Fr2HCl (10-10) in R-3m, #166, 8.2 Å slab
functional: DFT-r2SCAN
ionization energy: 2.93 eV

Na3Sr2CaSb2Bi (010) in Amm2, #38, 7.0 Å slab
functional: DFT-PBEsol
ionization energy: 2.93 eV

MgSn4ZnO6, neutral Zn-on-Sn antisite (site 2 of 4) in a sheet, 36-atom cell
functional: DFT-PBEsol
remark: doubtful
ionization energy: 5.08 eV

Cd2HgZn2Se5 (11-20) in R3m, #160, 6.3 Å slab
functional: r2SCAN+D4
ionization energy: 5.83 eV

SrTiO3 in P21/m, (010) surface, 7.7 Å film
functional: SCAN
ionization energy: 5.50 eV
experimental value: SrTiO3 (cubic perovskite, Pm-3m): ionisation energy = 7.5 eV ((001) face, photoelectron spectroscopy)

InGaAl2P2Sb2 (010) in Cm, #8, 4.1 Å slab
functional: DFT-r2SCAN
ionization energy: 5.52 eV

CdZn3O4 (100) in I-42m, #121, 11.7 Å slab
functional: DFT-PBEsol
ionization energy: 6.45 eV

2H-tungsten telluride, nanosheet, thickness of 2 layers
functional: DFT (LDA)
ionization energy: 4.96 eV